When 4H-ZnS (biaxially strained by +1.5% in the (0001) plane, cell otherwise fixed) is calculated with LDA, the mean distance to the closest neighbouring atom is 2.315 angstrom, the shortest bond length from Zn to its first coordination sphere is 2.312 angstrom and the maximum first-shell Zn–neighbour separation r_max is 2.322 angstrom.
When D022 TiAl3 (No. 139) is calculated with EAM (force field) (remark: doubtful: it relaxed to a cell whose proportions differ from the given one's by over 8%), the bulk modulus B is 49 GPa. Measurements on it find a bulk modulus of 97 GPa (ultrasonic pulse echo).